First-principles data

calcium platinum tungsten oxide CaPtWO6 (space group P312, #149) by DFT (LDA) -> harmonic mean of the directional hole effective masses 2.122 mₑ, Voigt–Reuss–Hill shear modulus 45.39 GPa, E_VRH 120.7 GPa, elastic stiffness c11 223.0 GPa, elastic stiffness c12 125.5 GPa
sodium lanthanum silver telluride NaLa2AgTe4 (space group P2/m, #10) by DFT-r2SCAN -> cell volume per atom 33.2 Å³ per atom
intermetallic Nb3Au2 (space group I4/mmm, #139), ε_[100] = -1.5%, uniaxial by DFT-HSE06 -> cell volume per atom 17.5 Å³ per atom; vs experimental value: unstrained Nb3Au2 (I4/mmm): volume = 17.34 Å³/atom (diffraction)
intermetallic Y6InAgZn4 (space group I4/mmm, #139) by DFT (LDA) (remark: doubtful: it includes the strain energy of another functional's geometry) -> ΔHf -0.37 eV per atom
intermetallic LiScAuTl (space group F-43m, #216) by DFT-PBEsol -> ΔHf -0.51 eV per atom
In3GaSe2S2 (space group R3m, #160), -1% equibiaxial strain in (0001) by rev-vdW-DF2 -> calculated energy band gap 0.65 eV
SrBe2P2 (space group I4/mmm) by PET-OMat-S (machine-learned potential) -> Voigt–Reuss–Hill shear modulus 33.47 GPa, E_VRH 85.73 GPa, elastic stiffness c11 159.0 GPa, elastic stiffness c12 15.59 GPa, elastic stiffness c13 33.02 GPa, elastic stiffness c33 108.8 GPa
GeSbSe3 (space group R-3) by rVV10 -> elastic stiffness c44 12.43 GPa, νH 0.287